{"formula": "LiTmIn2Cl6", "sg": "P21/c", "xc": "r²SCAN+rVV10", "atomic volume [Å^3/atom]": 25.6}
{"formula": "KSnVTe4", "sg": "Pm", "xc": "r²SCAN+rVV10", "atomic volume [Å^3/atom]": 34.3}
{"formula": "Ba4In3Ge", "sg": "Pmm2", "xc": "DFT (r2SCAN)", "atomic volume [Å^3/atom]": 39.6}
{"formula": "CoPd2Se6", "sg": "C2/m", "xc": "r²SCAN+rVV10", "atomic volume [Å^3/atom]": 20.8}
{"formula": "Cs2CaPuBr6", "sg": "Fm-3m", "xc": "r²SCAN+U", "atomic volume [Å^3/atom]": 39.6}
{"formula": "Th2H2TeS2", "sg": "R-3m", "xc": "r²SCAN+rVV10", "atomic volume [Å^3/atom]": 21.7}
{"formula": "AgAu5Sn6", "sg": "C2/m", "xc": "DFT (r2SCAN)", "atomic volume [Å^3/atom]": 22.6}
{"formula": "C7H14CdN2O11P2", "sg": "P-1", "xc": "r²SCAN+rVV10", "atomic volume [Å^3/atom]": 9.0}
{"formula": "Mg3IrPt2", "sg": "Cmmm", "xc": "DFT (r2SCAN)", "atomic volume [Å^3/atom]": 15.1}
{"formula": "BaCdP4O12", "sg": "P21/c", "xc": "DFT (r2SCAN)", "atomic volume [Å^3/atom]": 14.0, "measured": "volume 13.77 Å³/atom (diffraction)"}
{"formula": "Rb2YBiS4", "sg": "P2/m", "xc": "r²SCAN+rVV10", "atomic volume [Å^3/atom]": 27.7}
{"formula": "Cs6SI2Cl2", "sg": "C2/m", "xc": "r²SCAN+rVV10", "atomic volume [Å^3/atom]": 52.8}
{"formula": "Li2Fe2NpO6", "sg": "C2/m", "xc": "r²SCAN+U", "atomic volume [Å^3/atom]": 11.2}
{"formula": "Cs3NaPb2F9", "sg": "P-3m1", "xc": "DFT (r2SCAN)", "atomic volume [Å^3/atom]": 20.0}
{"formula": "C9H18ClNO2", "sg": "P21", "xc": "r²SCAN+rVV10", "atomic volume [Å^3/atom]": 8.3}
{"formula": "Ag8TeBr6", "sg": "R-3", "xc": "r²SCAN+rVV10", "atomic volume [Å^3/atom]": 24.5}
{"formula": "RbK2SeF", "sg": "P4/mmm", "xc": "r²SCAN+rVV10", "atomic volume [Å^3/atom]": 27.4}
{"formula": "KAg2InF6", "sg": "P21/c", "xc": "DFT (r2SCAN)", "atomic volume [Å^3/atom]": 16.0}
{"formula": "ScMg2Au", "sg": "Cmcm", "xc": "DFT (r2SCAN)", "atomic volume [Å^3/atom]": 20.9}
{"formula": "Hf3Co2Cu", "sg": "P4/mmm", "xc": "DFT (r2SCAN)", "atomic volume [Å^3/atom]": 16.2}
{"formula": "BaAg2P4", "sg": "Fddd", "xc": "DFT (r2SCAN)", "atomic volume [Å^3/atom]": 21.9}
{"formula": "Ce3Os4Ge13", "sg": "P42mc", "xc": "DFT (r2SCAN)", "atomic volume [Å^3/atom]": 18.7}
{"formula": "Na5ReN4", "sg": "Pmmn", "xc": "DFT (r2SCAN)", "atomic volume [Å^3/atom]": 15.4}
{"formula": "K2CeGe2O6", "sg": "C2/m", "xc": "r²SCAN+U", "atomic volume [Å^3/atom]": 16.5}